DFT results

crystal, space group, case, measured, functional, remark, result
tetragonal perovskite PbTiO3, -, -2% biaxial strain in the (001) plane, -, PBEsol on HSE06 bands + SOC, -, "hole mobility at 300 K (mean over directions) 65.28 cm²/(V s); hole mobility at 300 K (in the strained plane, on average) 80.87 cm²/(V s); hole mobility at 300 K (normal to the strained plane) 34.10 cm²/(V s)"
Al1 B1 N1 P1, "R3m, rhombohedral", +1.5% shear strain between [1-100] and [0001], -, PBEsol on HSE06 bands + SOC, doubtful, hole mobility at 300 K (mean over directions) 167.0 cm²/(V s)
SrAlSiH, P3m1, -0.75% biaxial strain in the (0001) plane, -, PBEsol on HSE06 bands + SOC, -, "hole mobility at 300 K (mean over directions) 206.1 cm²/(V s); hole mobility at 300 K (in the strained plane, on average) 229.8 cm²/(V s); hole mobility at 300 K (normal to the strained plane) 158.6 cm²/(V s)"
Mg2 Si1, "Fm-3m, cubic", -1.5% uniaxial strain along [001], "unstrained Mg2 Si1 (Fm-3m): hole mobility = 65 cm²/(V s) (300 K, Hall mobility)", PBEsol on HSE06 bands + SOC, doubtful, "hole mobility at 300 K (mean over directions) 186.1 cm²/(V s); hole mobility at 300 K (along the stress) 199.3 cm²/(V s); hole mobility at 300 K (across the stress, on average) 179.5 cm²/(V s)"